DFT-PBEsol run on fergusonite YNbO4 (C2/c), -2.4% uniaxial strain along [100] finished: longest O–neighbour distance in the first coordination sphere = 1.945 angstrom, ⟨ε⊥⟩ = 0.811 %
HSE06@PBE run on HfZrGe2O8 (P422, No. 89), -2.4% biaxial strain in the (001) plane finished: calculated direct band gap = 5.771 eV
DFT-PBE run on HfSnS2Se2, isolated sheet finished: lattice constant a = 3.717 angstrom, cell parameter along the b axis = 6.607 angstrom, mean nearest-neighbour (NN) spacing = 2.590 angstrom, distance between the outermost atomic planes = 3.091 angstrom, distance from sulfur to the closest atom in its first coordination shell = 2.507 angstrom, longest S–neighbour distance in the first coordination sphere = 2.804 angstrom
PET-MAD-S 1.6 (machine-learned potential) run on SnGe2O6 (C2/c, No. 15), -0.5% biaxial strain in the (001) plane (remark: without LO-TO splitting) finished: top zone-centre optical mode = 959 cm-1
DFT (LDA) run on Ti2GaAl (Cmmm, No. 65) (remark: doubtful: it includes the strain energy of another functional's geometry) finished: ΔHf = -0.5 eV atom⁻¹
MACE-MPA-0 (machine-learned potential) run on GaYP2 (P3m1, No. 156) finished: ΔHf = -0.6 eV atom⁻¹
DFT-PBEsol run on WSSe (P-3m1, No. 164), +2% biaxial strain in the (0001) plane, other dimensions held finished: calculated energy band gap = 0.2 eV; vs measured: WSSe (P3m1): optical gap = 1.9 eV (film, 1 layer, 0 K, photoluminescence)
DFT-PBEsol run on CuCd2ZnO4 (Amm2, No. 38) finished: atomic volume = 13 Å^3/atom
DFT-PBEsol run on β-LiPb (Pm-3m, No. 221), -1.2% uniaxial strain along [110] finished: density = 8.299 g/cm^3, mean nearest-neighbour (NN) spacing = 3.015 angstrom, distance from lithium to the closest atom in its first coordination shell = 3.015 angstrom, longest Li–neighbour distance in the first coordination sphere = 3.046 angstrom, ⟨ε⊥⟩ = 0.380 %
HSE06@PBE run on K2ClBr (R-3m, No. 166), +3% uniaxial strain along [11-20] finished: calculated direct band gap = 5.571 eV
GLLB-SC run on TiGeO4 (Cmmm), -0.8% biaxial strain in the (001) plane finished: calculated energy band gap = 3.1 eV
DFT-PBEsol run on SrSi6N8 (Imm2, No. 44), +4.5% shear strain between [001] and [100] finished: directionally averaged hole effective mass (harmonic mean) = 1.416 m₀, E(ε) − E(0) = 8.717 meV atom⁻¹, shearing stress = 5.264 GPa
optB88-vdW run on HfTi4Se10 (P-3m1, No. 164), +0.75% uniaxial strain along [1-100] finished: density of electronic states g(E) within roughly 0.4 eV on either side of the Fermi level = 0.284 states/eV per atom
PBE+D3(BJ) run on Zr2S3Se (P3m1) finished: density = 4.447 g/cm^3, mean nearest-neighbour (NN) spacing = 2.595 angstrom, lattice constant a = 3.572 angstrom, average nearest-neighbor distance at the 6-coordinate Zr site = 2.608 angstrom
DFT-PBEsol run on SrCd3F8 (Pm-3m, No. 221), at 6 GPa finished: lattice constant a = 5.393 angstrom, density = 6.107 g/cm^3, mean nearest-neighbour (NN) spacing = 2.322 angstrom, distance from fluorine to the closest atom in its first coordination shell = 2.315 angstrom, longest F–neighbour distance in the first coordination sphere = 2.769 angstrom, volumetric strain = -5.186 %
PET-OMat-S (machine-learned potential) run on HfTi3O8 (C2/m), -1.6% uniaxial strain along [001] finished: atomic volume = 11 Å^3/atom